HSE06 predicts that Cu$_2$AgFrS$_2$ (space group C2/c) (atomic ordering with P$\bar{1}$ symmetry) (remark: doubtful: it includes the strain energy of another functional's geometry) has an energy relative to the C2/m order with 67% unlike pairs of 0.120 meV/atom.
GW (G0W0 from PBE) predicts that AlCsAsH (space group P3m1) (biaxially strained by +2.4% in the (0001) plane, cell otherwise fixed) has a computed smallest direct gap of 2.355 eV.
HSE06 gives Hf4S6SeTe (space group P3m1) a computed band gap of 0.0 eV.
vdW-DF2 predicts that CuPN$_2$ (space group I$\bar{4}$2d) has a volume of 10 Å³/atom.
SOGGA11 gives MgIn$_2$SiSn$_2$ (space group Ibam) a computed band gap of 0.0 eV.
r2SCANh predicts that ScSiSe$_3$ (space group R$\bar{3}$) (biaxial ε$_∥$ = +1.5%, (0001) plane) has a computed band gap of 2.1 eV.
HSE06 gives AlPdNiSrSi (space group Pma2) a volume of 18 Å³/atom.
HSE06 gives PtSrS$_2$O (space group Cmcm) a computed smallest direct gap of 1.573 eV.
PBEsol predicts that Cu$_{15}$Ni (space group P$\bar{6}$m2) has a bulk modulus of 171 GPa.
r2SCAN gives Gd2S3-type yttrium oxide (space group Pnma) (-3% uniaxial deformation along [010]) an energy relative to the unstrained cell of 11.96 meV/atom and a uniaxial stress, positive in tension of -9.827 GPa.
r2SCAN gives Hf$_2$ScLiO$_6$ (space group R3) (with the lattice vectors of LiScPb$_2$O$_6$) an electron effective mass of 1.89 m_e.
Experimentally, unstrained TeO3 (VF3-type rhombohedral (phase I, beta-TeO3), R-3c) has a band gap of 3.25 eV (powder). PBEsol predicts that TeO$_3$ (tellurium trioxide) (space group R$\bar{3}$c) (-2.4% uniaxial deformation along [0001]) has a computed band gap of 1.5 eV.
HISS predicts that Al$_3$AgNiPtZr$_3$ (space group P$\bar{6}$) has a volume of 17 Å³/atom.
LDA gives SiCl$_4$ (silicon tetrachloride) (space group I$\bar{4}$3m) (at a pressure of 0.5 GPa) an electron effective mass of 0.67 m_e.
TM gives AgAuSc (space group P4/mmm) a density of states within about 0.2 eV of the Fermi level of 0.394 states/eV per atom.
GLLB-SC gives BaLiBi (space group P63/mmc) (+5.4% shear strain between [0001] and [1-100]) a hole mass (harmonic mean over directions) of 0.204 m_e.